Within r²SCAN, LaNi12B6 (Cmc21) is found to have a unit-cell edge length a of 9.541 Å, a cell length b of 7.353 Å and a lattice constant c of 11.003 Å. Experimentally, it has a = 9.598, b = 7.414, c = 11.075 Å (diffraction, on the paper's own axes).
kotoite-type magnesium orthoborate was studied in GGA-PBE, where its unit-cell edge length a equals 4.540 Å, its cell length b equals 5.461 Å and its lattice constant c equals 8.507 Å. Experiment gives Mg3(BO3)2 (Pnnm) a = 4.497, b = 5.398, c = 8.416 Å (diffraction, on the paper's own axes).
B2 GaRh (Pm-3m, No. 221) was studied in rev-vdW-DF2, where its unit-cell edge length a equals 3.021 Å. In the lab, it shows a = 3.01 Å (CsCl type).
Within rev-vdW-DF2, Hf5Sn3 (P6_3/mcm, No. 193) is found to have a unit-cell edge length a of 8.388 Å and a lattice constant c of 5.682 Å. Experiment gives Hf5Sn3 (P63/mcm) a = 8.366, c = 5.708 Å (powder X-ray diffraction).